When tetragonal Mg2Rh5SnP2 (space group P4/mbm) is calculated with r2SCAN, the main component Vzz of the EFG tensor at P is -3.61 ×10²¹ V/m² and the EFG asymmetry parameter η at the P site is 0.38.

When triclinic C15H15N3OS (space group P-1) is calculated with HSE06, the calculated electronic band gap is 3.30 eV.

When tetragonal Sc5P4S (space group I4/m) is calculated with r2SCAN, the number of electrons in occupied 3d states per Sc atom is 1.8, the centroid of the occupied Sc 3d PDOS (EF = 0) is -3.30 eV, the number of electrons in occupied 3p states per P atom is 4.1, the centroid of the occupied P 3p PDOS (EF = 0) is -3.16 eV, the number of electrons in occupied 3p states per S atom is 4.8 and the centroid of the occupied S 3p PDOS (EF = 0) is -4.89 eV.

We ran r²SCAN+U on rhombohedral Y2MgNiO6 (space group R-3) and found that its mh* (ab plane) is 2.8 m0 and its c-axis hole effective mass is 0.77 m0.

We ran r2SCAN on monoclinic LaRh3Sb2 (space group C2/m) and found that its average La Bader charge is 1.58 e, its average Rh Bader charge is -0.58 e and its average Sb Bader charge is 0.08 e.

When triclinic C5H6N2O2S (space group P-1) is calculated with r²SCAN+rVV10, the volume per atom is 9.9 Å3/atom. Experimentally, it has a volume of 10.03 Å³/atom (100 K, diffraction).

When monoclinic Cs2Sc2TiSe6 (space group C2/m) is calculated with r²SCAN+rVV10, the shortest Ti–Se bond length is 2.59 angstrom, the shortest Sc–Se bond length is 2.70 angstrom and the shortest Cs–Se bond length is 3.51 angstrom.

When monoclinic Sc3OsC4 (space group C2/m) is calculated with r2SCAN, the plasma frequency ωp is 2.91 eV, the vF,rms is 4.29 ×10⁵ m/s, the figure of merit ρ0λ is 26.8 ×10⁻¹⁶ Ω m², the min. plasma freq. is 1.85 eV, the largest principal value of ωp is 4.18 eV and the ρλ along the most favorable axis is 13.4 ×10⁻¹⁶ Ω m².

When rhombohedral RbHoTe2 (space group R-3m) is calculated with r²SCAN+rVV10, the number of electrons in occupied 4p states per Rb atom is 6.0, the VBM-referenced center of mass of the occupied Rb 4p partial DOS is -11.25 eV, the number of electrons in occupied 5d states per Ho atom is 1.8, the number of electrons in occupied 5s states per Te atom is 1.7, the VBM-referenced center of mass of the occupied Te 5s partial DOS is -10.13 eV and the number of electrons in occupied 5p states per Te atom is 4.8.

We ran r²SCAN+rVV10 on tetragonal Ba8As5Cl (space group I-4) and found that its me* is 0.63 m0.

We ran r²SCAN+rVV10 on C12H12CuN2O6S (space group C2/c) and found that its bulk modulus K is 21 GPa.

We ran r²SCAN+rVV10 on cubic Li5InBr8 (space group F-43m) and found that its shortest Li–Br bond length is 2.50 angstrom and its shortest In–Br bond length is 2.54 angstrom.

When orthorhombic La2MgZnSe5 (space group Cmc21) is calculated with r2SCAN, the elastic stiffness C44 is 28.4 GPa, the elastic stiffness C55 is 39.9 GPa and the elastic stiffness C66 is 33.6 GPa.

We ran r²SCAN+rVV10 on monoclinic SrSn2GeBr8 (space group P2/m) and found that its formation energy from the elements is -1.11 eV per atom.

When Sc3ZrC2Sb2 (space group P3m1) is calculated with r2SCAN, the ρλ along the worst axis is 33.6 ×10⁻¹⁶ Ω m².

We ran r2SCAN on orthorhombic Ge2ON2 (space group Cmc21) and found that its volume per atom is 13.1 Å3/atom. In the lab, it shows a volume of 13.68 Å³/atom (diffraction).